Calculated properties

compound; symmetry; case; method; remark; result; observed
Cs2GaInI6; P4/mmm; on the lattice of Cs2LuInI6; vdW-DF-cx; -; density of states within about 0.2 eV of the Fermi level 0.265 states/eV per atom; -
CrFe5Ni; R3m, no. 160; -; SevenNet-l3i5 (machine-learned potential); -; energy of formation -0.01 eV/atom; -
BaAu2P4; Fddd, no. 70; at p = 6 GPa; PET-OMAD-S (machine-learned potential); -; volume 19.7 Å³/atom; BaAu2P4 (Fddd) at ambient pressure: volume = 22.54 Å³/atom (293 K, diffraction)
ordered Cs0.5Rb0.5CdBi; P4mm, no. 99; -; PET-MAD-S 1.6 (machine-learned potential); -; lowest optical phonon at the zone centre (negative if imaginary) 33.59 cm⁻¹; -
Rb2NiPbO4; P2/m, no. 10; -; DFT-HSE06; -; mean electron mass 0.37 m_e; -
In8B2AsPSb8; C222; -; DFT-r2SCAN; -; calculated band gap 0.00 eV; -
ordered CuVSe1.5S1.5; Pm, no. 6; +0.75% uniaxial strain parallel to [001]; rev-vdW-DF2; -; "density of states within about 0.2 eV of the Fermi level 0.608 states/eV per atom; energy relative to the unstrained cell 0.298 meV/atom; uniaxial stress, positive in tension 0.643 GPa"; -
ordered Sn0.4Ge0.6Se; Immm, no. 71; +1.5% (001) biaxial strain; DFT-PBEsol; -; "energy relative to the unstrained cell 3.778 meV/atom; mean in-plane stress, positive in tension 1.772 GPa"; -
Sr2FeTaO6; Fm-3m, no. 225; -; DFT-r2SCAN; doubtful: two programs disagree under PBEsol; "shear modulus (Hill average) 98.08 GPa; Young's modulus (Hill average) 248.3 GPa; elastic constant C11 304.9 GPa; Poisson's ratio (Hill average) 0.266; longitudinal speed of sound in a polycrystal 6.783 km/s; transverse speed of sound in a polycrystal 3.830 km/s"; -
AgRa2ReO6; Fm-3m, no. 225; -; revTPSS; -; volume 15.6 Å³/atom; -
LiSr2AgO4; P4/mmm, no. 123; -; DFT-PBEsol; -; volume 13.6 Å³/atom; -
CdHg2Se3; F222; -; DFT-r2SCAN; -; "density 8.686 g/cm³; mean distance to the nearest neighbour 2.804 Å; mean distance from the Se site to its 6 nearest neighbours 2.944 Å"; -
TaPd9Ga2; I4/mmm, no. 139; I4/mmm ordering, 56% unlike pairs; PET-OMat-S (machine-learned potential); -; energy relative to the P4/mmm order 10.27 meV/atom; -
ZrTiSe3Te; Cm; -3% biaxial strain in the (100) plane, other dimensions held; r2SCAN+rVV10; -; "mean distance to the nearest neighbour 2.604 Å; shortest distance from Se to its first shell of neighbours 2.538 Å; longest distance from Se to its first shell of neighbours 2.657 Å"; -
Y3RuSn3Ge2; P-62m, no. 189; +1.5% uniaxial strain parallel to [1-100]; DFT-HSE06; -; "density of states within about 0.2 eV of the Fermi level 0.393 states/eV per atom; energy relative to the unstrained cell -1.548 meV/atom; uniaxial stress, positive in tension -0.878 GPa"; -
CdI2-type NiO2; -; +2.25% shear deformation between [11-20] and [1-100]; DD-r2SCANH; -; calculated smallest direct gap 2.351 eV; -
BaRh3Zn2; P6/mmm; -3.6% biaxial strain in the (0001) plane, other dimensions held; vdW-DF-C09; -; "energy relative to the unstrained cell 43.36 meV/atom; mean in-plane stress, positive in tension -12.18 GPa"; -
ordered Al0.625Ga0.375As0.75Sb0.25; Cm, no. 8; -; DFT-PBEsol; -; volume 24.3 Å³/atom; -
Ti4B2SnPb; P2/m, no. 10; with the lattice vectors of Ti4C2SnPb; DFT-PBEsol; -; density of states within about 0.2 eV of the Fermi level 0.335 states/eV per atom; -
AgCdSbS4; I-4, no. 82; -; DFT-PBEsol; -; bulk modulus 24 GPa; -
Os6BSi2; P-62m, no. 189; -; SOGGA; -; energy of formation -0.01 eV/atom; -
Zr4N4AtI3; Pmm2, no. 25; -; SOGGA; doubtful: it includes the strain energy of another functional's geometry; energy relative to the Fmm2 order 0.105 meV/atom; -
LaAg3Sb2; P-3m1, no. 164; +1.12% shear deformation between [1-100] and [11-20]; DFT-r2SCAN; -; "energy relative to the unstrained cell 0.388 meV/atom; shear stress 0.458 GPa"; -
Ti3Te4; C2/m, no. 12; at p = 3 GPa; DFT-r2SCAN; -; density of states within about 0.2 eV of the Fermi level 0.742 states/eV per atom; -